DFT results

formula	symmetry	system	method	result	measured
C2 Si1 Ta1	P3m1, No. 156	(11-20) surface, 6.4 Å film	PBE	surface energy 1.84 J/m²	-
Cr1 N3 Ti2	P-3m1, No. 164	(10-10) surface, 7.7 Å film	PBEsol	surface energy 2.80 J/m²	-
monoclinic HfO<sub>2</sub>	-	-	HSE06@PBE	calculated smallest direct gap 5.902 eV	smallest direct gap = 5.61 eV (monoclinic, powder, 300 K, diffuse reflectance)
Nb1 Ti5	P6/mmm, No. 191	neutral Nb-on-Ti antisite defect (14-fold site), 36-atom cell	r²SCAN	density of states within about 0.4 eV of the Fermi level 1.176 states/eV per atom	-